Calculated properties

- ZnSb2O4 (space group P42/mbc): r2SCAN+rVV10 volume 15.2 Å³/atom [measured: volume 15.28 Å³/atom (diffraction)]
- tetragonal Al3Be2BS8 (space group #81): LDA TDDFT reflectance at 58.4 nm 12.6 %, TDDFT reflectance at 30.4 nm 0.28 %, absorption length at 58.4 nm (TDDFT) 17.9 nm, absorption length at 30.4 nm (TDDFT) 278.4 nm
- trigonal Co2Fe19Ta19Zr2Sr8Sb21S8 (space group #156): r²SCAN (remark: the magnetic order is undecided) magnetization M 0.00 μB/atom
- tetragonal PtYSe (space group #129): r2SCAN+rVV10 magnetization M 0.00 μB/atom
- rhombohedral TaSnS2 (space group #166): r²SCAN shear modulus 26 GPa, elastic modulus 70 GPa
- tetragonal Si12C13P (space group #82), (231) slab: r²SCAN surface energy σ 3.45 J m-2
- tetragonal Mn2NaGe2 (space group #139): revTPSS theoretical density 5.37 g/cm3, total density of states (TDOS) at EF 0.43 per eV per atom
- triclinic Nb2TiHfO6N2 (space group #2): r²SCAN volume 10.7 Å³/atom
- orthorhombic ReTaB (space group #46), (112) slab: r²SCAN surface energy σ 3.01 J m-2
- orthorhombic NOBF4 (space group #19): HSE06+D3 computed band gap 4.92 eV
- cubic AuCsSi2Br6 (space group #205): r²SCAN shear modulus 5 GPa, elastic modulus 12 GPa
- trigonal ordered In0.25Ga0.75S (space group #156): r2SCAN+rVV10 magnetization M 0.00 μB/atom
- orthorhombic Ir2TaYSb2 (space group #31): r²SCAN magnetization M 0.00 μB/atom
- AgMnF6 (space group P-1): r2SCAN+U (remark: without scattering by spins) lattice thermal conductivity along the a axis at 300 K from the Boltzmann transport equation with r2SCAN+U 3.27 W/(m·K), r2SCAN+U phonon thermal conductivity in the b direction at 300 K from the Boltzmann transport equation 2.53 W/(m·K), κL along c at 300 K (r2SCAN+U, phonon BTE) 3.60 W/(m·K), maximum directional κL at 300 K from the r2SCAN+U phonon Boltzmann transport equation 3.66 W/(m·K), orientation-averaged κph at 300 K with all elements monoisotopic (Boltzmann transport, r2SCAN with a Hubbard U correction) 2.96 W/(m·K)
- Ba3ZnAl2Si3 (space group P-62m): r2SCAN+rVV10 shear modulus 41 GPa, elastic modulus 98 GPa
- rhombohedral Ti2PTe2 (space group #166), spin-orbit: if heavy: the bands' velocities (r2SCAN, with PBEsol's spin-orbit correction) plasma energy ħω_p calculated with r2SCAN, including any SOC shift 3.01 eV
- orthorhombic ScAu2LuS4 (space group #26): r2SCANh (remark: without LO-TO splitting) top zone-centre optical mode 401 cm⁻¹
- orthorhombic Pb7Sb2F20 (space group #44): r²SCAN high-frequency dielectric constant ε∞ 3.14
- trigonal B2P2O7F2 (space group #147): r²SCAN theoretical density 2.71 g/cm3, cohesive energy Ec 5.67 eV/atom
- rhombohedral Ta2O3F3 (space group #166): r²SCAN magnetization M 0.00 μB/atom
- cubic Co2FeMn (space group #225): r²SCAN shear modulus 125 GPa, elastic modulus 310 GPa
- rhombohedral Mg6BaSi2As2 (space group #166): r²SCAN formation enthalpy -0.64 eV/atom
- monoclinic PtCuO3 (space group #12): Meep, on r2SCAN+U with the gap of HSE06 wire-grid PER at 248 nm 35.5 dB, wire-grid transmittance T at λ = 248 nm 40 %
- cubic SnAu2Li (space group #225), (311) slab: r²SCAN surface energy σ 0.63 J m-2
- Ti2O3 (space group Immm): r2SCAN+U theoretical density 4.23 g/cm3, formation energy ΔEcp relative to the most competing phases -40 meV per atom [measured: Ti2O3 (hexagonal, R-3c): density 4.6 g/cm³ (theoretical density)]
- rhombohedral PdLiH3 (space group #167): r²SCAN shear modulus 35 GPa, elastic modulus 90 GPa
- LiAlSi7As2 (space group P63mc): HSE06 computed minimum direct band gap 0.50 eV
- orthorhombic NiWLi2Na4As4 (space group #23): r2SCAN+rVV10 formation enthalpy -0.54 eV/atom
- TaNb2N4 (space group P4/mmm): r²SCAN theoretical density 8.93 g/cm3, formation energy ΔEcp relative to the most competing phases 178 meV per atom, cohesive energy Ec 6.80 eV/atom, total density of states (TDOS) at EF 0.23 per eV per atom
- monazite-type ThSiO4: r²SCAN shear modulus 71 GPa, elastic modulus 187 GPa
- trirutile VTa2O6, temperature: 300, grain: 50, mass of: Ta, mass: 51.0: Boltzmann equation in r2SCAN+U, with Ta's mass set to 51 average phonon linewidth-to-frequency ratio at 300 K from the r2SCAN+U Boltzmann transport equation with the mass of one element modified 2.56 %, interband tunnelling share of the lattice thermal conductivity at 300 K (Boltzmann equation, r²SCAN+U, modified mass for one element) 6.77 %, τ_4ph⁻¹/τ_tot⁻¹ of heat-carrying modes (300 K, BTE, r²SCAN+U, modified mass for one element) 8.4 %, mean free path above which phonons carry half of the heat at 300 K (Boltzmann transport equation, r²SCAN+U, altered mass for one element) 33.8 nm
- MoSi2 (space group Pnma): r²SCAN theoretical density 5.98 g/cm3, formation energy ΔEcp relative to the most competing phases 8 meV per atom, cohesive energy Ec 5.45 eV/atom, total density of states (TDOS) at EF 0.07 per eV per atom [measured: MoSi2 (I4/mmm): density 6.2 g/cm³ (pore-free)]